crystal & symmetry & case & functional & remark & result & lab value \\
\hline
ZnPtSr2N & P4/mmm & - & rev-vdW-DF2 & - & N(E) within ~0.2 eV of E_F 0.651 states/eV per atom & - \\
Cd2Si2AsP3 & C2 & - & GGA-PBEsol & - & harmonic mean of the directional hole effective masses 0.223 m_0; shear modulus (VRH average) 38.19 GPa; E_VRH 98.58 GPa; VRH Poisson's ratio 0.291; longitudinal sound velocity v_l (polycrystalline) 5.473 km s⁻¹ & - \\
Cu2GeO2 & C2/c & - & HISS & - & CBM effective mass 0.51 m_0 & - \\
Be2AgNaSb2 & C2/m & - & PET-OMat-S (machine-learned potential) & - & mean atomic volume 21.3 Å³/atom & - \\
Yb4Sb2O & I4/mmm & - & GGA-PBEsol & without LO-TO splitting & top zone-centre optical mode 355 cm⁻¹ & - \\
GaAlB2As4 & Amm2 & - & WC & doubtful: it includes the strain energy of another functional's geometry & formation energy per atom 0.00 eV per atom & - \\
FeRhPt4 & Amm2 & - & MACE-MPA-0 (machine-learned potential) & - & incompressibility 227 GPa & - \\
wurtzite CdS & - & - & r²SCAN & - & mean atomic volume 25.4 Å³/atom & volume = 25.12 Å³/atom (diffraction) \\
Ag2ScSi2 & I4/mmm & - & vdW-DF-C09 & - & mean atomic volume 17.3 Å³/atom & - \\
RhAuF4 & Cmmm & keeping the AgRhF4 lattice & HSE06+D3(BJ) & - & min. optical phonon freq. at Γ (imag. as negative) -73.47 cm⁻¹ & - \\
GaHf2Sb3 & P-4m2 & - & r²SCAN+SOC & - & N(E) within ~0.2 eV of E_F 0.365 states/eV per atom & - \\
AlCo5 & Amm2 & - & BLYP & - & net magnetic moment μ 1.13 μB per atom & - \\